| formula | symmetry | system | method | volume [Å³/atom] | experimental value |
|---|---|---|---|---|---|
| ordered WSe0.5Te1.5 | #6 | (001) plane strained biaxially by +1.5% | r²SCAN+D3(BJ) | 25.6 | - |
| Ta3Ir4Al | #123 | - | PBEsol | 15.1 | - |
| Cu6GaSb | #25 | at p = 5 GPa | r²SCAN | 12.8 | - |
| SrZrSe3 | #62 | - | MACE-MPA-0 (machine-learned potential) | 26.6 | - |
| InAl2C | #194 | - | MACE-MPA-0 (machine-learned potential) | 15.2 | - |
| GaCl3 | #2 | at p = 2 GPa | HSE06+D3 | 24.6 | GaCl3 (C2/m) at ambient pressure: volume 29.31 Å³/atom (diffraction) |
| Pt3O4 | Pm-3n | -1% uniaxial strain along [001] | PBEsol | 12.4 | - |
| C4H20B4Cl2N2O6 | #2 | at p = 1 GPa | r²SCAN+D3(BJ) | 8.7 | - |
| TiSn2TaSe3S5 | #6 | - | rev-vdW-DF2 | 23.0 | - |
| LaSn2TaO6 | #225 | - | SCAN | 15.8 | - |
| BaSrNH | #8 | (010) plane strained biaxially by -1% | PET-MAD-S 1.6+D3(BJ) (machine-learned potential) | 20.6 | - |
| Si2SO3 | #9 | ordered, space group P1, 54% unlike pairs | SevenNet-l3i5 (machine-learned potential) | 16.6 | - |
| MnRuRhGa | R3m | at 12 GPa | PBEsol | 12.5 | - |
| Sc4InY2As7 | #166 | at p = 4.5 GPa | PET-OMAD-S (machine-learned potential) | 20.3 | - |
| Zn4Sn3SiP8 | #5 | (001) plane strained biaxially by +2.4% | PET-MAD-S 1.6 (machine-learned potential) | 22.5 | - |
| CrNi3 | #47 | (001) plane strained biaxially by +1.5% | LDA | 10.3 | - |